Computed values

[HSE06] BaPbCu4O4 [I-4m2]: cell volume per atom = 15.9 Å³/atom
[EAM (force field)] Ta4NiPt [I422]: cell volume per atom = 16.6 Å³/atom
[HSE06] Cd1 Mg1 Se1 Te1 [Cc]: cell volume per atom = 30.9 Å³/atom
[r2SCAN] Ni5 Si1 [Pmmn]: cell volume per atom = 10.4 Å³/atom
[PBEsol] ordered In0.2Al0.8N [I-4]: cell volume per atom = 11.3 Å³/atom
[MACE-MPA-0 (machine-learned potential)] Ga2Al2NP3 [Cm]: cell volume per atom = 18.6 Å³/atom
[HSE06] thortveitite-type Sc2Ge2O7 [C2/m]: cell volume per atom = 12.5 Å³/atom
[r2SCAN+D4] ordered SrAl0.5In0.5 [Cm]: cell volume per atom = 38.9 Å³/atom
[TM] TaPt8 [I4/mmm]: cell volume per atom = 15.2 Å³/atom
[PBEsol] Ba1 Co1 Si1 [P4/nmm]: cell volume per atom = 24.8 Å³/atom
[HSE06] Li1 Na1 Te1 [Pnma]: cell volume per atom = 24.4 Å³/atom [experimental value: volume 25.07 Å³/atom (diffraction)]
[SevenNet-l3i5 (machine-learned potential)] Ir4P3N5 [P1]: cell volume per atom = 12.2 Å³/atom
[rVV10] Hf1 S2 [R-3m]: cell volume per atom = 23.1 Å³/atom
[PBEsol] As4 Fe2 Hf7 Ni2 Zr1 [Cm]: cell volume per atom = 16.8 Å³/atom
[r2SCAN] SrMgZnCuSi2 [C2/m]: cell volume per atom = 19.0 Å³/atom
[PET-MAD-S 1.6 (machine-learned potential)] Pb6 S2 Se1 Te3 [C2]: cell volume per atom = 31.4 Å³/atom